Simulation summary

rev-vdW-DF2 predicts that a two-dimensional crystal of monoclinic molybdenum ditelluride (1 layer) has an energy of formation of -0.1 eV per atom. PBEsol gives Hf2TiSnO8 (Immm) an energy of formation of -2.9 eV per atom. PBEsol+D3(BJ) gives Al6As4SbP (C222) (remark: doubtful: it includes the strain energy of another functional's geometry) an energy of formation of -0.3 eV per atom. PET-OMat-S (machine-learned potential) predicts that Ti4NiPt3Si4 (P-43m) has an energy of formation of -0.9 eV per atom. PBEsol gives In5GaBAlP8 (Pm) an energy of formation of -0.2 eV per atom. LDA gives SnPbGe2Se4 (Pm) an energy of formation of -0.3 eV per atom. r²SCAN gives Ca2TiMn2O8 (C2/m) (remark: doubtful: it includes the strain energy of another functional's geometry) an energy of formation of -2.8 eV per atom. PBE gives Li2Ag2SO (Immm) an energy of formation of -0.8 eV per atom. r²SCAN+D3(BJ) predicts that a two-dimensional crystal of WAsBr (P6_3mc) (1 layer) has an energy of formation of 0.0 eV per atom. PBEsol predicts that LaSiGeTaO8 (I-4m2) has an energy of formation of -2.7 eV per atom. LDA gives CdI2-type vanadium ditelluride (remark: doubtful: it includes the strain energy of another functional's geometry) an energy of formation of -0.2 eV per atom. PBEsol gives Ag4BC3 (P-6m2) an energy of formation of 0.8 eV per atom. PBEsol predicts that Au3Cu (Pm-3m) has an energy of formation of 0.0 eV per atom. As measured, Au3Cu (phase not stated) has a formation enthalpy of -16.1 kJ/mol (298 K). PBEsol gives B20 CoGe (P213) (remark: doubtful: it includes the strain energy of another functional's geometry) an energy of formation of -0.3 eV per atom. LDA predicts that ZrSiC2 (R3m) (remark: doubtful: it includes the strain energy of another functional's geometry) has an energy of formation of 0.0 eV per atom. PBEsol gives Pt6CoNiGe4Si4 (Cm) (remark: doubtful: it includes the strain energy of another functional's geometry) an energy of formation of -0.6 eV per atom. PW91 gives Tl2ZnCl4 (P21) (remark: doubtful: it includes the strain energy of another functional's geometry) an energy of formation of -1.2 eV per atom. r²SCAN predicts that Ti3CN2 (P-3m1) has an energy of formation of -1.7 eV per atom. PBE gives tetragonal cesium superoxide an energy of formation of -0.8 eV per atom. Experiment gives it a formation enthalpy of -286 kJ/mol (298 K, Kubaschewski thermochemical tables). r²SCAN gives KLiTaNbO6 (R3) an energy of formation of -2.8 eV per atom. LDA predicts that Hf4Tl2Sn (Cmmm) (remark: doubtful: it includes the strain energy of another functional's geometry) has an energy of formation of 0.0 eV per atom. r²SCAN gives Pd4Ni2Si3 (Amm2) an energy of formation of -0.6 eV per atom. r²SCAN+D3(BJ) predicts that MoW3Te8 (Pm) has an energy of formation of -0.2 eV per atom. LDA predicts that CrMn2GaN (Pmm2) has an energy of formation of -0.5 eV per atom. PBE gives fluorite-type cobalt disilicide (Fm-3m) (remark: doubtful: it includes the strain energy of another functional's geometry) an energy of formation of -0.4 eV per atom. Experimentally, it has a formation enthalpy of -24.6 kcal/mol (298 K). LDA predicts that Al2BN3 (Cmc2_1) (remark: doubtful: it includes the strain energy of another functional's geometry) has an energy of formation of -1.7 eV per atom. LDA gives ordered Sn0.25Ge0.125Si0.625 (Pm) an energy of formation of 0.1 eV per atom. LDA gives a two-dimensional crystal of TiS2 (titanium disulfide) (P-3m1) (1 layer) (remark: doubtful: it includes the strain energy of another functional's geometry) an energy of formation of -1.4 eV per atom. r²SCAN predicts that AgBiCr2O8 (I-4) (remark: doubtful: it includes the strain energy of another functional's geometry) has an energy of formation of -1.5 eV per atom. PET-OMAD-S+D3(BJ) (machine-learned potential) predicts that WMoS2Se2 (Pm) has an energy of formation of -0.9 eV per atom. PBEsol predicts that Ga3PSb2 (Imm2) (remark: doubtful: it includes the strain energy of another functional's geometry) has an energy of formation of -0.2 eV per atom. MACE-MPA-0 (machine-learned potential) gives SrCaHfZrO6 (I-4) an energy of formation of -3.4 eV per atom.